Computed values

[HSE06] Rh5CuAl6 (space group Cmmm): density of states within about 0.4 eV of the Fermi level = 0.267 states/eV per atom
[HSE06] ordered Ga0.25Al0.75P0.75As0.25 (space group P3m1, #156): volume = 21.0 Å³ per atom
[SevenNet-0 (machine-learned potential)] ordered Mg0.5Zn0.5Se (space group I-42d, #122) (remark: without LO-TO splitting): highest zone-center phonon frequency = 261 cm⁻¹
[PBEsol] SnPb4S5 (space group R-3m, #166): volume = 25.3 Å³ per atom
[EAM (force field)] Ni4Cu5 (space group I4/mmm, #139) (remark: without LO-TO splitting): highest zone-center phonon frequency = 265 cm⁻¹
[r²SCAN-L] hcp Ni (space group P6_3/mmc, #194): volume = 10.7 Å³ per atom [lab value: Ni (Fm-3m): volume = 10.94 Å³/atom (diffraction)]
[r²SCAN+rVV10] TaIrNi2 (space group P4/mmm, #123): density of states within about 0.2 eV of the Fermi level = 0.322 states/eV per atom, mean Fermi velocity = 2.828 10⁵ m/s
[LDA] MgBeSi2As4 (space group I-4), -2% biaxial strain in the (001) plane (remark: doubtful): mean electron effective mass = 0.32 electron masses
[PBEsol] IrN2 (space group P21/c), -2.25% biaxial strain in the (100) plane, other dimensions held: mean electron effective mass = 1.53 electron masses
[HSE06] ordered In0.5Al0.5P0.5As0.5 (space group Pmm2, #25): theoretical smallest direct gap = 1.869 eV
[PBEsol] BaAgCl6 (space group R-3m, #166): volume = 25.0 Å³ per atom
[r2SCAN] CeCoSb2 (space group P4/nmm, #129), biaxially strained by +1.6% in the (110) plane, cell otherwise fixed: net magnetic moment = 0.43 μB per atom
[HSE06] Ni3Tl2SeS (space group R3m, #160): theoretical band gap = 0.00 eV
[PBEsol] Ba3Y4O9 (space group R3), +1.2% biaxial strain in the (0001) plane: lattice constant a = 6.119 Å, lattice constant c = 25.11 Å, density = 5.579 g/cm³, mean distance to the nearest neighbour = 2.307 Å, shortest distance from Y to its first shell of neighbours = 2.205 Å, longest distance from Y to its first shell of neighbours = 2.433 Å [lab value: unstrained Ba3Y4O9 (R3): a = 6.11, c = 25.187 Å (293 K, X-ray and neutron powder diffraction)]
[WC] BaLuTe2F (space group P4/mmm): formation energy = -2.26 eV per atom
[CHGNet 0.3.0 (machine-learned potential)] ScIn2SiO2 (space group C2/c, #15), under an applied pressure of 1 GPa: volume = 17.9 Å³ per atom